DFT results

In experiments on SrAl2O4 (P21), the optical gap is 6.5 eV (onset of fundamental absorption in VUV spectra). Within HSE06 hybrid DFT, α-SrAl$_{2}$O$_{4}$ is found to have a theoretical minimum vertical gap between the valence and conduction bands of 6.04 eV.
Within HSE06 hybrid DFT, Li2GeS3 [Cmc21] is found to have a theoretical minimum vertical gap between the valence and conduction bands of 3.69 eV.
Within r2SCAN meta-GGA, rhombohedral ScIn$_{3}$S$_{6}$ [R3] is found to have a theoretical minimum vertical gap between the valence and conduction bands of 2.02 eV.
Within r²SCANh, monoclinic PbHgS [P2$_{1}$/m] is found to have a theoretical minimum vertical gap between the valence and conduction bands of 1.65 eV, a theoretical band gap including spin-orbit coupling of 1.08 eV, a mass per unit volume of 7.92 g/cm^3 and an energy relative to the most stable decomposition products of 118 meV atom⁻¹.